Sc5Sn3 (P63/mcm) by r²SCAN0 → lattice constant a 8.389 Å, lattice parameter c 6.088 Å; vs measured: a = 8.35, c = 6.055 Å (diffraction)
La3 Lu1 Se6 (Pnnm) by optB86b-vdW → lattice constant a 14.652 Å, cell length b 17.632 Å, lattice parameter c 4.161 Å; vs measured: a = 14.62, b = 17.574, c = 4.154 Å (193 K, diffraction, on the paper's own axes)
monoclinic LaPO4 by RPBE → lattice constant a 6.585 Å, cell length b 7.250 Å, lattice parameter c 8.424 Å, angle β between lattice vectors a and c 125.29 deg; vs measured: a = 6.839, b = 7.075, c = 6.508 Å (monazite, P21/n setting, powder XRD, on the paper's own axes)
NbN (Fm-3m) by HSEsol → lattice constant a 4.356 Å; vs measured: a = 4.37 Å (NaCl type)
Au1 Hf1 (P4/nmm) by revPBE+D3 → lattice constant a 3.458 Å, lattice parameter c 6.295 Å; vs measured: a = 3.46 Å (TiCu type (B11))
B2 TiFe by optB88-vdW → lattice constant a 2.943 Å; vs measured: a = 2.976 Å
K1 S8 Sb5 (Pc) by r²SCAN0 → lattice constant a 8.329 Å, cell length b 19.844 Å, lattice parameter c 12.374 Å, angle β between lattice vectors a and c 131.36 deg
La1 Ni1 (Cmcm) by LAK → lattice constant a 3.907 Å, cell length b 11.414 Å, lattice parameter c 4.423 Å; vs measured: a = 3.907, b = 10.81, c = 4.396 Å (on the paper's own axes)
rhombohedral B4C by vdW-DF3-opt2 → lattice constant a 5.629 Å, lattice parameter c 12.077 Å; vs measured: a = 5.6, c = 12.1 Å
WAl4 (Cm) by r²SCAN0 → lattice constant a 5.221 Å, cell length b 17.644 Å, lattice parameter c 5.185 Å, angle β between lattice vectors a and c 99.64 deg
cubic Laves phase LaPt2 by HSE06 → lattice constant a 7.810 Å; vs measured: a = 7.781 Å (diffraction)
alpha-GeTe (R3m) by BLYP → lattice constant a 4.285 Å, lattice parameter c 12.873 Å; vs measured: a = 4.16, c = 10.677 Å (powder XRD)
B2 Fe2 O5 (P-1) by B3LYP → lattice constant a 3.349 Å, cell length b 6.132 Å, lattice parameter c 9.431 Å, α 103.89 deg, angle β between lattice vectors a and c 91.76 deg, interaxial angle gamma 91.52 deg; vs measured: a = 3.231, b = 6.157, c = 9.355 Å (single crystal, single-crystal diffraction, on the paper's own axes)
Ga3 Nb5 (I4/mcm) by rVV10 → lattice constant a 10.402 Å, lattice parameter c 5.122 Å; vs measured: a = 10.301, c = 5.06 Å (diffraction)
FeSi2 (Cmce) by revPBE+D3 → lattice constant a 9.680 Å, cell length b 7.662 Å, lattice parameter c 7.694 Å; vs measured: a = 9.877, b = 7.814, c = 7.83 Å (beta, orthorhombic, Cmce setting, powder XRD, on the paper's own axes)
Heusler Ni2ZrAl by PBE → lattice constant a 6.131 Å; vs measured: a = 6.123 Å (Cu2MnAl type)